First-principles data

Within PBE+D4, In₃BaNaP₄ (P4̄3m, #215) is found to have a volume of 29.2 Å³/atom.

Within DFT-PBE, SnC₇ (Pmm2, #25) is found to have a calculated band gap of 0.00 eV.

Within PBE+D3(BJ)+U, a sheet of Sn₅CuO₆ is found to have a density of states within about 0.2 eV of the Fermi level of 0.127 states/eV per atom.

SiC (silicon carbide) (P6₃/mmc, #194) (ε_[112̄0] = +2%, uniaxial) was studied in DFT-r2SCAN, where its density of states within about 0.2 eV of the Fermi level equals 0.100 states/eV per atom.

Within DFT-PBEsol, ordered Ge₀.₇₅Si₀.₂₅ (Cm, #8) (under biaxial strain of +3% in the (001) plane) (remark: doubtful) is found to have an energy relative to the unstrained cell of 17.87 meV/atom.

VNbO4 (I-4m2) (spins alternating (101) planes) was studied in HSEsol, where its calculated band gap equals 0.52 eV.

HfMoN2 (P-3m1) was studied in PET-MAD-S 1.6 (machine-learned potential), where its shear modulus (Hill average) equals 151.3 GPa, its Young's modulus (Hill average) equals 381.4 GPa, its elastic constant C11 equals 389.1 GPa, its elastic constant C12 equals 116.5 GPa, its elastic constant C13 equals 237.4 GPa and its elastic constant C33 equals 550.5 GPa.

Within DFT-r2SCAN, hcp Co (P63/mmc) (-3% biaxial strain in the (0001) plane) is found to have a density of states within about 0.2 eV of the Fermi level of 0.789 states/eV per atom, a mean Fermi velocity of 3.727 10⁵ m/s, a spin polarisation near the Fermi level of -71.68 % and a largest spin moment on one atom of 1.929 μB. When unstrained Co (P63/mmc) is measured, the ordered moment is 1.71 μB (powder, for Co).

FeTlCoO₄ (Pnma, #62) was studied in DFT-r2SCAN, where its net moment equals 0.28 μB/atom.

ordered Mg₀.₅Hg₀.₅Te (P4/mmm, #123) was studied in PET-MAD-S 1.6 (machine-learned potential), where its volume equals 27.6 Å³/atom.

Ni2Zn3Si (Fd-3m) was studied in DFT-PBE, where its energy of formation equals -0.33 eV/atom.

NaKHI (P4mm, #99) was studied in SevenNet-l3i5+D3(BJ) (machine-learned potential), where its energy of formation equals -0.84 eV/atom.

Within rev-vdW-DF2, Ge₂SbGaTe₅ (P3m1, #156) (under biaxial strain of +1.5% in the (0001) plane) is found to have a lattice constant a of 4.258 Å, a lattice constant c of 16.41 Å, a density of 6.282 g/cm³, a mean distance to the nearest neighbour of 2.942 Å, a shortest distance from Te to its first shell of neighbours of 2.808 Å and a longest distance from Te to its first shell of neighbours of 3.205 Å.

Within HSE06@PBE, InAgClBr (Amm2, #38) (ε_[100] = -0.5%, uniaxial) is found to have a calculated smallest direct gap of 2.706 eV.

ordered SnPb₂Se₁.₅Te₁.₅ (Cm, #8) was studied in DFT-PBE, where its volume equals 32.7 Å³/atom.

ordered SrZr₀.₅Ti₀.₅O₃ (Pmm2, #25) was studied in DFT-r2SCAN, where its energy of formation equals -3.49 eV/atom.

Within PET-MAD-S 1.6 (machine-learned potential), defect chalcopyrite cadmium gallium selenide is found to have a volume of 26.1 Å³/atom. Experiment gives CdGa2Se4 (I-4) a volume of 25.28 Å³/atom (diffraction).

Within DFT-PBEsol, wurtzite Si₀.₅Ge₀.₅ (P6₃mc, #186) is found to have a bulk modulus of 81 GPa.

A sheet of ZrSe2 was studied in DFT-PBEsol, where its ionization energy equals 5.52 eV.

Within DFT-PBEsol, cubic TaBiBa₂O₆ (under biaxial strain of +1% in the (110) plane) is found to have a volume of 16.0 Å³/atom.

Within DFT-PBE, La₂O₂Se (lanthanum oxyselenide) (P3̄m1, #164) (under biaxial strain of -2% in the (0001) plane) is found to have a volume of 20.4 Å³/atom. When unstrained La2O2Se (P-3m1) is measured, the volume is 20.44 Å³/atom (diffraction).

Within DFT-PBEsol, Mg₂TiO₄ (magnesium orthotitanate) (P3̄m1, #164) is found to have a volume of 11.3 Å³/atom.

Within DFT-PBE, Ni₂Pd₂Pt₃ (R3m, #160) (at the lattice parameters of Co₃Pd₂Ni₂) is found to have a density of states within about 0.2 eV of the Fermi level of 1.383 states/eV per atom, a spin polarisation near the Fermi level of -39.46 % and a largest spin moment on one atom of 0.788 μB.

ReMoS₂Te₂ (P6̄m2, #187) was studied in DFT-PBE, where its density of states within about 0.2 eV of the Fermi level equals 0.345 states/eV per atom.